Computed values

DFT-r2SCAN gives Ba2Sr3Zn7 [P-62m, no. 189] a volume of 30.5 Å³/atom.

DFT-HSE06 predicts that rhombohedral MoS2 has a theoretical band gap of 1.42 eV.

DFT-r2SCAN gives CsAu [P63/mmc] a volume of 40.5 Å³/atom. In the lab, CsAu (Pm-3m) shows a volume of 38.71 Å³/atom (diffraction).

r2SCAN+rVV10, averaged at 300 K gives PtRhSBr5 [P-1, no. 2] a mean hole mass of 2.59 mₑ.

DFT-PBE predicts that RhO(OH) [R3m] (compare: structure) has a volume in PBE of 9.52 Å³ per atom and a formation energy in PBE of -0.828 eV per atom.

DFT-r2SCAN predicts that Mn3CuAg [P4/nmm, no. 129] has an energy of formation of 0.02 eV/atom.

r2SCAN+rVV10 gives NaLi2Sb [Fm-3m, no. 225] a net moment of 0.00 μB/atom.

r2SCAN+rVV10 predicts that AgGaTeSe [Pna21] has a density-of-states mass of the electrons of 0.10 mₑ, an electron mass in the lightest direction of 0.09 mₑ, an electron mass in the heaviest direction of 0.12 mₑ, an electrons' distance to the next band at their edge of 0.77 eV, a density-of-states mass of the holes of 0.63 mₑ and a hole mass in the lightest direction of 0.21 mₑ.

phonons alone in r2SCAN, at 300 K gives Y2TcH6 [Fm-3m] a mean free path of electrons at 300 K in r2SCAN of 1.8 nm.

DFT-r2SCAN gives ZrCo2Si2 [I4/mmm, no. 139] a density of 6.63 g/cm³, an energy above competing phases of -60 meV/atom, a cohesive energy of 5.64 eV/atom and a states at Fermi level of 0.41 per eV per atom.

DFT-r2SCAN predicts that KBaP [F-43m, no. 216] has a net moment of 0.00 μB/atom.

r2SCAN+rVV10 predicts that Y2SeI2 [P-3m1, no. 164] has a share of sunlight that a flat surface absorbs of 55 %, a plasmonic quality −ε1/ε2 at 633 nm of 0.00, a reflectance at 633 nm of 33 %, a transmittance of daylight through a film 10 nm thick of 54 % and a contrast of the reflectance between polarisations at 633 nm of 13 points.

r2SCAN+rVV10 predicts that Cs3H2F [P4/mmm, no. 123] has a net moment of 0.00 μB/atom.

DFT-PBEsol gives BeB2 [R3m, no. 160] a volume of 7.5 Å³/atom.

r2SCAN, an upper bound predicts that Ag3GeS3Cl [Cmc21] has a barrier to reversing the polarisation of 102.4 meV per atom.

PBEsol, at 300 K with vibrations gives MgPd3H [Pm-3m] a volume at 300 K with vibrations by PBEsol of 12.73 Å³ per atom.

DFT-r2SCAN predicts that CdZn(CO3)2 [P-1, no. 2] has a bulk modulus of 117 GPa.

r2SCAN+rVV10 predicts that SnSb [P-3m1] has a density of 6.92 g/cm³, an energy above competing phases of 15 meV/atom, a cohesive energy of 3.13 eV/atom and a states at Fermi level of 0.38 per eV per atom. When SnSb (B1, Fm-3m) is measured, the density is 6.94 g/cm³.

DFT-r2SCAN gives wurtzite MgS [P63mc] (remark: without LO-TO splitting) a top optical phonon of 340 cm-1. In the lab, MgS (Fm-3m) shows a highest zone-centre phonon of 240 cm⁻¹ (infrared spectroscopy).

r2SCAN, averaged at 300 K predicts that CsBiO2 [C2/c, no. 15] has a mean hole mass of 2.89 mₑ.

DFT-PBE gives NiAs-type MgTe [P63/mmc] a theoretical band gap of 0.84 eV. In experiments on MgTe (F-43m), the band gap is 3.67 eV (2 K).

r2SCAN+rVV10 gives In3AsSe3 [Pmm2, no. 25] a hole mass in the heaviest direction of 43.44 mₑ, a holes' distance to the next band at their edge of 0.73 eV, an electrons' least distance to the next band, among the states near their edge of 1.50 eV and a holes' least distance to the next band, among the states near their edge of 0.53 eV.

DFT-r2SCAN predicts that Ca2BN2Cl [R-3m] (remark: without LO-TO splitting) has a top optical phonon of 1784 cm-1.

r2SCAN+rVV10 gives NaGeI3 [R3c] a density of 4.27 g/cm³ and a cohesive energy of 2.64 eV/atom.

HSE06 with spin-orbit coupling predicts that SrAuP [P63/mmc] has a band gap by HSE06 with spin-orbit coupling of 0.00 eV, an inversion energy by HSE06 (negative if inverted) of -0.26 eV and a topological band gap by HSE06 of 0.00 eV.

at 0 K, r2SCAN predicts that CsAgICl [Cmc2_1, no. 36] has a largest clamped Pockels coefficient r of 4.17 pm/V, a largest clamped n³r of 25.2 pm/V and a largest clamped n³r over the permittivity along the field of 2.51 pm/V.

DFT-HSE06 gives KMgBi [P4/nmm] a theoretical band gap of 0.98 eV. As measured, it has a band gap of 0.02 eV (single crystal, 5.2 K, scanning tunnelling spectroscopy).

r2SCAN+rVV10 predicts that LuAgMgCl6 [P312, no. 149] has a net moment of 0.00 μB/atom.

DFT-PBEsol gives YThH6 [Pm-3] a logarithmic mean energy of the phonons that couple of 43.6 meV and a product of λ and the phonons' mean square energy of 2020 meV².

r2SCAN+rVV10 gives K2NbP2 [Ibam, no. 72] an energy of formation of -0.66 eV/atom.

DFT-r2SCAN predicts that Mg3Rh2B10 [Cmmm, no. 65] has a net moment of 0.00 μB/atom.

r2SCAN, at 300 K with vibrations gives sulvanite-type Cu3TaS4 [P-43m, no. 215] a volume at 300 K with vibrations by r2SCAN of 21.03 Å³ per atom.